Calculated properties

NiRu3Cu8 (space group P-3m1, No. 164), lattice fixed to that of Co3NiCu8 by LDA => calculated bandgap 0.00 eV
chalcopyrite silver indium telluride, at 1 GPa by PBEsol => cell volume per atom 32.3 Å³/atom; vs experiment: AgInTe2 (I-42d) at ambient pressure: volume = 33.02 Å³/atom (diffraction)